Formula	Symmetry	System	expt.	Method	Mean atomic volume [Å³/atom]
Cu₃Sn	Pmmn	6 GPa	Cu3Sn (Pmmn) at ambient pressure: volume 14.05 Å³/atom (diffraction)	MACE-MPA-0 (machine-learned potential)	13.8